ordered PbS0.75Se0.25 (11-20) in R-3m, rhombohedral, 6.4-Å-thick slab by PBE -> surface energy 0.5 J/m^2
Mg2O3Zn in Immm, orthorhombic by PBEsol -> lattice parameter a 2.996 Å, unit cell dimension b 4.229 Å, unit-cell edge length c 8.970 Å, calculated density 4.733 g cm⁻³, mean NN distance 2.103 Å, min. internuclear distance 2.098 Å
MnRhS4 (010) in P21/c, monoclinic, 8.2-Å-thick slab by vdW-DF-C09 -> WF 4.8 eV
WC-type NV (11-20), 6.8-Å-thick slab by PBEsol -> surface energy 3.7 J/m^2
AlAs6GaIn4 in Cm, monoclinic by PET-OMAD-S (machine-learned potential) -> Hill shear modulus 27.75 GPa, Young's modulus E in the Hill approximation 71.60 GPa, Voigt-Reuss-Hill Poisson ratio ν_VRH 0.290, estimated Vickers hardness (empirical correlation) 4.190 GPa, longitudinal acoustic velocity (polycrystalline average) 4.215 km/s, polycrystalline transverse sound velocity 2.292 km/s
AlF4Tl in P4/mmm, tetragonal by PBEsol -> lattice parameter a 3.650 Å, unit-cell edge length c 6.329 Å; vs measured: a = 3.649, c = 6.414 Å (diffraction)
Sb2Se2SnTe2 in R-3m, rhombohedral, germanium at the tin position, substitution level 1/4 by r2SCAN -> lattice parameter a 4.236 Å, unit-cell edge length c 38.29 Å, ⟨d_NN⟩ (dopant site, 6-fold coordination) 2.858 Å, volumetric strain based on volume per atom -1.060 %
ordered SnS1.5Se0.5, atomically thin sheet by WC -> valence band maximum below the vacuum level 6.3 eV